DFT results

| Formula | Symmetry | System | Functional | Remark | Result | measured |
|---|---|---|---|---|---|---|
| InGa3Sb2As2 | Amm2 | - | DFT (LDA) | - | atomic volume 26 Å³ per atom | - |
| NbSSe | - | 2D form | MS2 | - | DOS near EF (about ±0.2 eV) 0.649 states/eV per atom | - |
| NbN | Fm-3m | - | rev-vdW-DF2 | - | DOS near EF (about ±0.2 eV) 0.497 states/eV per atom; mean magnitude of the group velocity on the Fermi surface 8.201 10⁵ m/s; polycrystalline shear modulus in the Voigt-Reuss-Hill approximation 126.9 GPa; Hill Young's modulus EH 335.6 GPa; energy relative to the I41md phase 139.9 meV per atom; ν (Hill average) 0.322 | shear modulus = 165 GPa (Voigt average of elastic constants measured by neutron scattering), Young's modulus = 400 GPa (sound velocity), Poisson's ratio = 0.26 (sound velocity) |
| WVSiN | #25 | - | LDA (VWN) | doubtful | DOS near EF (about ±0.2 eV) 0.579 states/eV per atom; mean magnitude of the group velocity on the Fermi surface 2.659 10⁵ m/s | - |
| CsCdF2I | Pmmm | -0.5% biaxial strain in the (001) plane | PBE0@PBE | - | calculated band gap 3.9 eV | - |
| tin | #194 | - | GFN1-xTB (tight binding) | - | atomic volume 34 Å³ per atom | Sn (I41/amd): volume = 27.05 Å³/atom (diffraction) |
| ZrMoCS | #187 | +1% biaxial strain in the (0001) plane, other dimensions held | PET-MAD-S 1.6 (machine-learned potential) | - | E(ε) − E(0) 3.249 meV per atom; mean in-plane stress (negative in compression) 3.619 GPa | - |
| Ga₂AlSb₃ | #119 | -2% biaxial strain in the (001) plane | MACE-MPA-0 (machine-learned potential) | - | minimum optical phonon frequency ω_min at the Γ point (imaginary modes negative) 54.93 cm-1 | - |
| Sc₂PBr | #123 | at 8 GPa | DFT (PBEsol) | - | atomic volume 17 Å³ per atom | - |
| ordered Sn₀.₅Ge₀.₅ | #186 | - | MACE-MPA-0 (machine-learned potential) | - | polycrystalline shear modulus in the Voigt-Reuss-Hill approximation 22.96 GPa; Hill Young's modulus EH 60.17 GPa; C11 81.54 GPa; C12 41.52 GPa; C13 30.34 GPa; C33 110.1 GPa | - |
| SnPbGe₂ | #31 | - | DFT (PBE) | - | calculated band gap 0.0 eV | - |
| MoMn₃O₈ | #10 | +2% biaxial strain in the (001) plane | DFT (PBE) | - | magnetic moment 0.3 Bohr magnetons per atom | - |